Calculated properties

1. BaHgSe2 in Pmc21, on the r2SCAN+rVV10 structure: r2SCANh calculated minimum direct band gap 1.67 eV [measured: band gap = 1.56 eV (optical diffuse reflectance spectroscopy)]
2. Br8Nb3 in R-3m, no. 166: HSE06 mean atomic volume 29 A^3/atom [measured: volume = 25.64 Å³/atom (diffraction)]
3. Ag5S4Sb in Cmc2_1, no. 36: r2SCAN, corrected for spin-orbit coupling formation energy from the elements -0.2 eV/atom
4. Al3Pt2 in P-3m1, no. 164: rev-vdW-DF2 formation energy from the elements -1.0 eV/atom [measured: formation enthalpy = -475 kJ/mol (quoted from the de Boer and Pretorius compilations)]
5. FeI2 in P-3m1, on the r2SCAN+U+rVV10 structure: PBEsol with its own U and V spin magnetic moment μS on the iron atom 3.67 Bohr magnetons [measured: ordered moment = 3.7 μB (for Fe)]
6. Ag6Mo10O33 in P-1: r2SCANh total (electronic + ionic) dielectric constant 20 [measured: static permittivity = 14 (ceramic, microwave, sintered at 500 C)]
7. diaspore (AlHO2): PBEsol bulk modulus B 160 GPa [measured: bulk modulus = 145.3 GPa (ultrasonics by Haussühl)]
8. rhombohedral IKO3: r²SCAN total (electronic + ionic) dielectric constant 9 [measured: IKO3 (P1): static permittivity = 10 (293 K, at 100 kHz)]
9. AlB2-type TiB2 in P6/mmm: rev-vdW-DF2 unit-cell edge length a 3.025 Å, lattice constant c 3.215 Å [measured: a = 3.03, c = 3.21 Å (AlB2 type)]
10. FeB-type YPt in Pnma: MS2 mean atomic volume 22 A^3/atom
11. Al2Fe3Si4 in Cmcm, no. 63: r2SCAN0 calculated bandgap energy 0.0 eV
12. P2Se6Sn2 in P2_1/c, no. 14, on the r2SCAN+rVV10 structure: r2SCAN+rVV10 with independent particles and HSE06's gap, where absorption reaches 1 per μm (remark: by direct transitions alone, 0.29 eV above the indirect gap) calculated optical band gap 2.00 eV [measured: band gap = 1.73 eV (single crystal)]
13. Br3CsMn in P6_3/mmc, no. 194: HSEsol calculated minimum direct band gap 4.67 eV
14. demicheleite-(Cl) (BiClS), on the r2SCAN+rVV10 structure: G0W0@HSE06 calculated minimum direct band gap 3.07 eV [measured: band gap = 1.89 eV (SbSI type)]
15. FeB-type LaSi: AM05 formation energy from the elements -0.8 eV/atom [measured: formation enthalpy = -130 kJ/mol (298 K)]
16. spinel Ga2O4Zn in Fd-3m, no. 227: AM05 unit-cell edge length a 8.354 Å [measured: a = 8.334 Å (cubic normal spinel)]
17. Al2Mn3O12Si3 garnet: SCAN bulk modulus B 178 GPa [measured: bulk modulus = 178.8 GPa (spessartite, garnet, single crystal, 298 K, adiabatic, 95 mol% spessartite)]
18. Cs2CdGe3Se8 in P212121: vdW-DF-cx mean atomic volume 30 A^3/atom [measured: volume = 31.10 Å³/atom (293 K, diffraction)]
19. Pd(IO3)2 in Pbca: BEEF-vdW unit-cell edge length a 6.470 Å, b 6.636 Å, lattice constant c 14.837 Å [measured: a = 5.839, b = 6.037, c = 15.071 Å (293 K, diffraction, on the paper's own axes)]
20. Sr-åkermanite (MgO7Si2Sr2), on the r2SCAN structure: G0W0@r2SCAN, plus r2SCAN's shift by spin-orbit coupling calculated minimum direct band gap 8.06 eV
21. ClNaO3 in P2_13, no. 198: PBEsol formation energy from the elements -0.8 eV/atom [measured: formation enthalpy = -365.77 kJ/mol (298 K)]
22. BaNd2ZnO5 in I4/mcm: HSE06+D3 formation energy from the elements -3.0 eV/atom
23. ISbSe in Pnma, no. 62: r2SCAN+rVV10 crystal cohesive energy 2.68 eV/atom
24. 2H-WSe2 in P63/mmc: PBEsol highest Γ-point phonon frequency including LO-TO splitting 306 cm-1